Compound & Symmetry & Case & experiment & Functional & Volume [A^3/atom] \\
\hline
ScHfC$_{2}$ & P6$_{3}$/mmc & - & - & r²SCAN+rVV10 & 12.6 \\
Na2SiSeO6 & R3 & +2.25% biaxial strain in the (11-20) plane & - & PET-OMat-S (machine-learned potential) & 11.4 \\
Au$_{4}$Al$_{3}$ & I4/mmm & - & - & BEEF-vdW & 17.3 \\
Y2PdGa & Amm2 & - & - & DFT-LDA & 21.6 \\
Ni2In-type MnCoGe & - & - & - & SevenNet-0 (machine-learned potential) & 12.4 \\
CaPt$_{4}$Ag & F$\bar{4}$3m & - & - & MS-B86bl & 17.6 \\
TaRu2Ge & Fm-3m & - & - & HSE06 hybrid DFT & 14.5 \\
CoNiGe2Si2 & R-3m & - & - & MS-PBEl & 13.8 \\
ordered In$_{0.5}$Ga$_{1.5}$NAs & P3m1 & - & - & HISS & 17.4 \\
Cs$_{2}$SrCdCl$_{6}$ & Fm$\bar{3}$m & biaxial ε$_{∥}$ = +0.8%, (110) plane & - & PBEsol+D3 & 31.2 \\
BaMg3La2 & P4/mmm & -4.5% uniaxial strain along [110] & - & r²SCAN+D3(BJ)-ATM+SOC & 33.1 \\
In3BN4 & P-43m & at 6 GPa & - & HSE06 hybrid DFT & 12.0 \\
3R-ScCuO$_{2}$ & - & uniaxially strained by -2.4% along [0001] & unstrained ScCuO2 (R-3m): volume = 12.75 Å³/atom (diffraction) & PET-MAD-S 1.6 (machine-learned potential) & 12.6 \\
WAl2 & Cmcm & - & - & DFT (PBEsol) & 14.9 \\
ZrGeO4 & I41/a & - & volume = 10.41 Å³/atom (diffraction) & vdW-DF2 & 11.3 \\
BNbO$_{4}$ & F$\bar{4}$3m & - & BNbO4 (I41/amd): volume = 8.81 Å³/atom (diffraction) & r²SCAN+D3(BJ) & 18.2 \\
Mg2SbAs3 & C2 & - & - & HSE06 hybrid DFT & 25.7 \\
CdMg$_{2}$SSe$_{2}$ & Imm2 & - & - & PBE0-1/3 & 25.8 \\
rock-salt TiC & - & uniaxially strained by -1% along [111] & unstrained TiC (Fm-3m): volume = 10.13 Å³/atom (diffraction) & r2SCAN meta-GGA & 10.1 \\
CsCl-type LaTl & - & - & volume = 30.49 Å³/atom (diffraction) & DFT (PBEsol) & 30.0 \\
AgAlSiTe$_{4}$ & I$\bar{4}$ & - & - & r2SCAN meta-GGA & 31.1 \\
L21 TiPd$_{2}$In & - & - & - & PET-OMAD-S (machine-learned potential) & 16.1 \\
CdY$_{3}$N & Pm$\bar{3}$m & - & - & HSEsol & 21.9 \\
HfZrRu2Sb2 & P-4m2 & +1.2% uniaxial strain along [110] & - & optB88-vdW & 21.5 \\
Pt & Fm$\bar{3}$m & uniaxially strained by +2% along [111] & unstrained Pt (Fm-3m): volume = 15.09 Å³/atom (diffraction) & DFT (PBEsol) & 15.1 \\
Y$_{2}$RuAl & P4/mmm & - & - & DFT (PBEsol) & 21.0 \\
BiP3O4F4 & P1 & - & - & HSE06+D3(BJ) & 15.5 \\
PtSi & C2/m & - & PtSi (Pnma): volume = 14.95 Å³/atom (diffraction) & DFT (PBEsol) & 16.0 \\
RbCa2Cl5 & Immm & at 1.5 GPa & - & DFT (PBEsol) & 25.0 \\
ordered Mg$_{0.4}$Cd$_{0.6}$S & I$\bar{4}$m2 & - & - & DFT (PBEsol) & 23.8 \\
Pd$_{3}$PtSn$_{4}$ & Pm & - & - & HSE12s+SOC & 19.2 \\
MgHfN2 & P3m1 & - & - & DFT (PBEsol) & 12.3 \\